At the WC level, the (110) surface of rutile-type SiO2 (8.9 Å thick film) shows a calculated bandgap of 3.53 eV. In experiments on bulk SiO2 (P42/mnm), the optical gap is 8.75 eV (single crystal, 290 K, optical absorption threshold). At the r2SCAN+rVV10 level, an atomically thin sheet of ordered In0.5Ga0.5S0.5Se0.5 [P-3m1] (3-layer slab) shows a calculated bandgap of 1.40 eV.